Ti₂Ru [I4/mmm]; PBEsol (remark: without LO-TO splitting); highest-frequency Γ mode without LO–TO splitting: 336 1/cm
orthorhombic zinc germanium nitride [Pna2₁], +2% axial strain along [100] at fixed cross-section; r2SCAN (remark: without LO-TO splitting); highest-frequency Γ mode without LO–TO splitting: 771 1/cm [experimental value: unstrained ZnGeN2 (Pna21): highest zone-centre phonon = 785.9 cm⁻¹ (single crystal, polarized micro-Raman)]
WMoHfC₂ [R3m]; PBEsol (remark: without LO-TO splitting); highest-frequency Γ mode without LO–TO splitting: 611 1/cm
Sn₂Cu₂Ca [C2/m], uniaxial [001] strain of -0.5%; MACE-MPA-0 (machine-learned potential) (remark: without LO-TO splitting); highest-frequency Γ mode without LO–TO splitting: 197 1/cm
Mg₃Sr₂O₅ [Immm]; rigid-ion Morse (force field) (remark: without LO-TO splitting); highest-frequency Γ mode without LO–TO splitting: 632 1/cm
AlW₂C [P6₃/mmc], under biaxial strain of -0.75% in the (10-10) plane; r2SCAN (remark: without LO-TO splitting); highest-frequency Γ mode without LO–TO splitting: 698 1/cm
Bi₂In₂CuAg [F222]; vdW-DF-C09 (remark: without LO-TO splitting); highest-frequency Γ mode without LO–TO splitting: 158 1/cm
Cu₂SiO₃ [Cmc2₁], under biaxial strain of +0.8% in the (100) plane; r2SCAN+D3(BJ) (remark: without LO-TO splitting); highest-frequency Γ mode without LO–TO splitting: 1146 1/cm
ZrIn2Ga [P4/mmm]; PET-OMAD-S (machine-learned potential) (remark: without LO-TO splitting); highest-frequency Γ mode without LO–TO splitting: 197 1/cm
Cu₂Ni [I4/mmm]; PET-OMAD-S (machine-learned potential) (remark: without LO-TO splitting); highest-frequency Γ mode without LO–TO splitting: 254 1/cm
AgLi₃Ba₄As₄ [Imm2]; PET-OMat-S+D3(BJ) (machine-learned potential) (remark: without LO-TO splitting); highest-frequency Γ mode without LO–TO splitting: 377 1/cm
NbSi5C6 [P3m1]; PET-OMat-S (machine-learned potential) (remark: without LO-TO splitting); highest-frequency Γ mode without LO–TO splitting: 866 1/cm
Ga₆InSb₇ [R3m]; PBEsol (remark: without LO-TO splitting); highest-frequency Γ mode without LO–TO splitting: 218 1/cm
CoSb2 [I4/mcm]; LDA (remark: without LO-TO splitting); highest-frequency Γ mode without LO–TO splitting: 167 1/cm
Ni₅V [C2/m]; PET-OMat-S (machine-learned potential) (remark: without LO-TO splitting); highest-frequency Γ mode without LO–TO splitting: 275 1/cm
MgPb3SnSe5 [R3m]; PBEsol (remark: without LO-TO splitting); highest-frequency Γ mode without LO–TO splitting: 228 1/cm
InGaS2Se [Cm]; PBEsol (remark: without LO-TO splitting); highest-frequency Γ mode without LO–TO splitting: 321 1/cm
Sc₃MgO [Pm-3m], +4.5% shear deformation between [110] and [001]; SevenNet-l3i5 (machine-learned potential) (remark: without LO-TO splitting); highest-frequency Γ mode without LO–TO splitting: 305 1/cm
Ba₂HFCl₂ [P-4m2]; HSE12 (remark: without LO-TO splitting); highest-frequency Γ mode without LO–TO splitting: 842 1/cm
rutile germanium dioxide, +1.5% shear deformation between [001] and [110]; SOGGA11 (remark: without LO-TO splitting); highest-frequency Γ mode without LO–TO splitting: 808 1/cm [experimental value: unstrained GeO2 (rutile-type, P42/mnm): highest zone-centre phonon = 873 cm⁻¹ (300 K, micro-Raman spectroscopy)]
PtPdBa₂H₈ [C2/m]; HSE06 (remark: without LO-TO splitting); highest-frequency Γ mode without LO–TO splitting: 2129 1/cm
AuNiZn₄ [P4/mmm], at the lattice parameters of Pt₄NiAu; PBEsol (remark: without LO-TO splitting); highest-frequency Γ mode without LO–TO splitting: 205 1/cm
ScGdO₂ [R-3m], pressurized to 4 GPa; r2SCAN (remark: without LO-TO splitting); highest-frequency Γ mode without LO–TO splitting: 654 1/cm
CuPtZr₄ [I422]; PBEsol (remark: without LO-TO splitting); highest-frequency Γ mode without LO–TO splitting: 242 1/cm